First-principles data

Task: estimate the r2SCAN+rVV10 result for the LaCoGeN(100) surface (P4/nmm, tetragonal) (3.8 Å slab).
Answer: density of states N(E) averaged over approximately EF ± 0.2 eV 0.363 states/eV per atom, spin polarisation near the Fermi level -14.27 % and maximum atom-resolved spin moment 1.395 μ_B

Q: What does DFT-r2SCAN give for the (100) surface of BaMgAg2In (I-4m2) (4.5 Å film) (remark: doubtful)?
A: The density of states N(E) averaged over approximately EF ± 0.2 eV is 0.450 states/eV per atom.

Task: estimate the DFT-r2SCAN result for the (110) surface of Ca4Al2N (I41/amd) (6.8 Å film).
Answer: density of states N(E) averaged over approximately EF ± 0.2 eV 0.545 states/eV per atom

Q: What does DFT-HSE06 give for the V5Pt4Ni(101) surface (P4/mmm, tetragonal) (5.3 Å slab)?
A: The density of states N(E) averaged over approximately EF ± 0.2 eV is 0.625 states/eV per atom.

Task: estimate the SOGGA result for PdAgF4 (C2/m, monoclinic).
Answer: density of states N(E) averaged over approximately EF ± 0.2 eV 0.448 states/eV per atom

Task: estimate the DFT-PBEsol result for the (010) surface of Sc3Ru2Co (Cmmm) (6.6 Å film).
Answer: density of states N(E) averaged over approximately EF ± 0.2 eV 1.173 states/eV per atom

Task: estimate the MS-PBEl result for Ba2Rh (P42/mnm, tetragonal).
Answer: density of states N(E) averaged over approximately EF ± 0.2 eV 1.032 states/eV per atom

Q: What does DFT-PBEsol give for Sr2Cu (I4/mmm, tetragonal)?
A: The density of states N(E) averaged over approximately EF ± 0.2 eV is 0.989 states/eV per atom, the mean Fermi speed is 3.885 10⁵ m/s, the G_Hill is 12.41 GPa, the modulus of elasticity (Hill average) is 31.24 GPa, the single-crystal elastic constant C11 is 48.65 GPa and the single-crystal elastic constant C12 is 8.73 GPa.

Q: What does DFT-HSE06 give for a (0001) film of Zr2CuZn6 (film thickness ~11 Å, plane indexed on the ordered lattice)?
A: The density of states N(E) averaged over approximately EF ± 0.2 eV is 0.648 states/eV per atom.

Task: estimate the DFT (LDA) result for Ag7Cu2 (P-1, triclinic).
Answer: density of states N(E) averaged over approximately EF ± 0.2 eV 0.252 states/eV per atom

Q: What does DFT-PBEsol give for a (11-20) film of BaAgSi (~11 Å thick, indexed on the ordered crystal's axes, outermost Ag replaced by Cu)?
A: The density of states N(E) averaged over approximately EF ± 0.2 eV is 0.801 states/eV per atom.

Task: estimate the HSE03 result for the Ti5Te(100) surface (Cmmm, orthorhombic) (4.0 Å slab).
Answer: density of states N(E) averaged over approximately EF ± 0.2 eV 0.981 states/eV per atom

Task: estimate the WC result for the SrN(110) surface (C2/m, monoclinic) (9.0 Å slab).
Answer: density of states N(E) averaged over approximately EF ± 0.2 eV 0.781 states/eV per atom

Q: What does DFT-r2SCAN give for Mn3Sn (P63/mmc, hexagonal)?
A: The density of states N(E) averaged over approximately EF ± 0.2 eV is 0.911 states/eV per atom, the spin polarisation near the Fermi level is -20.34 % and the maximum atom-resolved spin moment is 2.851 μ_B.
When it is measured, the ordered moment is 3 μB (for Mn, by neutron diffraction).

Task: estimate the N12 result for the (100) surface of LiFeN (Pmn21) (5.7 Å film).
Answer: density of states N(E) averaged over approximately EF ± 0.2 eV 0.424 states/eV per atom, spin polarisation near the Fermi level -42.88 % and maximum atom-resolved spin moment 1.934 μ_B

Q: What does HISS give for Pt2Sn3 (R-3c, rhombohedral) (remark: doubtful)?
A: The density of states N(E) averaged over approximately EF ± 0.2 eV is 0.250 states/eV per atom.

Q: What does r2SCAN+SOC give for the Hf2TiC2(010) surface (C2/m, monoclinic) (9.2 Å slab)?
A: The density of states N(E) averaged over approximately EF ± 0.2 eV is 0.328 states/eV per atom.

Q: What does HSEsol give for the ZrNiGe(10-10) surface (P63mc, hexagonal) (3.5 Å slab)?
A: The density of states N(E) averaged over approximately EF ± 0.2 eV is 0.830 states/eV per atom.

Q: What does DFT-HSE06 give for the (110) surface of Fe2CoAl (F-43m) (8.0 Å film)?
A: The density of states N(E) averaged over approximately EF ± 0.2 eV is 0.227 states/eV per atom, the spin polarisation near the Fermi level is 22.08 % and the maximum atom-resolved spin moment is 3.125 μ_B.

Task: estimate the r2SCAN+rVV10 result for MoNiCu2 (P4mm).
Answer: density of states N(E) averaged over approximately EF ± 0.2 eV 0.664 states/eV per atom and mean Fermi speed 3.748 10⁵ m/s

Q: What does DFT-PBEsol give for SnPo (F-43m, cubic)?
A: The density of states N(E) averaged over approximately EF ± 0.2 eV is 0.367 states/eV per atom and the mean Fermi speed is 4.571 10⁵ m/s.

Q: What does DFT-r2SCAN give for the LaPt2Ge(001) surface (Pnma, orthorhombic) (8.8 Å slab)?
A: The density of states N(E) averaged over approximately EF ± 0.2 eV is 0.349 states/eV per atom.

Task: estimate the DFT-PBEsol result for the Nb2CN(100) surface (Imm2, orthorhombic) (4.5 Å slab).
Answer: density of states N(E) averaged over approximately EF ± 0.2 eV 0.713 states/eV per atom

Q: What does r2SCAN-L give for AgAl (P21/m)?
A: The density of states N(E) averaged over approximately EF ± 0.2 eV is 0.237 states/eV per atom.

Task: estimate the BEEF-vdW result for the TiCoAl(100) surface (I4mm, tetragonal) (8.5 Å slab).
Answer: density of states N(E) averaged over approximately EF ± 0.2 eV 0.973 states/eV per atom

Q: What does DFT-PBEsol give for a (110) film of Mg4AgIn5 (thickness t ≈ 9 Å) (remark: doubtful)?
A: The density of states N(E) averaged over approximately EF ± 0.2 eV is 0.507 states/eV per atom.

Q: What does DFT-PBEsol give for the (110) surface of ZrPd4Zn5 (P4/mmm) (6.5 Å film) (remark: doubtful)?
A: The density of states N(E) averaged over approximately EF ± 0.2 eV is 0.404 states/eV per atom.

Task: estimate the DFT-PBEsol result for the Hf6AlN(11-20) surface (R-3, rhombohedral) (12.4 Å slab).
Answer: density of states N(E) averaged over approximately EF ± 0.2 eV 0.911 states/eV per atom

Task: estimate the MGGAC result for the Heusler MgNi2In(110) surface (4.3 Å slab).
Answer: density of states N(E) averaged over approximately EF ± 0.2 eV 0.598 states/eV per atom

Q: What does vdW-DF2 give for the Nb4Ru5Zn(110) surface (P4/mmm, tetragonal) (4.4 Å slab) (remark: doubtful)?
A: The density of states N(E) averaged over approximately EF ± 0.2 eV is 0.882 states/eV per atom.

Q: What does DFT-HSE06 give for the HfPdCu(110) surface (I4mm, tetragonal) (14.3 Å slab) (remark: doubtful)?
A: The density of states N(E) averaged over approximately EF ± 0.2 eV is 0.349 states/eV per atom.

Task: estimate the DFT-r2SCAN result for CaLa2O2 (I4/mmm, tetragonal).
Answer: density of states N(E) averaged over approximately EF ± 0.2 eV 0.825 states/eV per atom